In₄Al₄P₄Sb₃As [R3m], -0.5% biaxial strain in the (0001) plane | PET-MAD-S 1.6 (machine-learned potential) | atomic volume 26.4 Å³/atom
TiZn₂ [P6₃/mmc], -0.5% uniaxial strain along [11-20] | PBE | atomic volume 15.1 Å³/atom; vs experiment: unstrained TiZn2 (P63/mmc): volume 15.19 Å³/atom (diffraction)